According to HISS, TiRuNiAl (F-43m) has a calculated E_gap of 0.0 eV.
At the DFT-HSE06 level, In3Ga2Al2P7 (R3m, rhombohedral) shows a calculated E_gap of 1.8 eV.
According to HISS, ordered In0.25Al0.75P0.5Sb0.5 (P3m1, trigonal) has a calculated E_gap of 1.3 eV.
At the TASK level, Mo2GaC MAX phase (under biaxial strain of -1% in the (0001) plane) shows a calculated E_gap of 0.0 eV. In the lab, unstrained Mo2GaC (P63/mmc) shows a band gap of 0 eV (a metal, no gap).
According to MGGAC, Zr2Ti3VO2 (Imm2, orthorhombic) (uniaxially strained by -3.6% along [010]) has a calculated E_gap of 0.0 eV.
At the BLYP level, D022 VNi3 (uniaxially strained by +1.6% along [001]) shows a calculated E_gap of 0.0 eV.
According to DFT-HSE06, Sc4SnO8 (C2/m, monoclinic) has a calculated E_gap of 5.2 eV.
According to r2SCAN+SOC, WSiC2 (R3m, rhombohedral) has a calculated E_gap of 0.0 eV.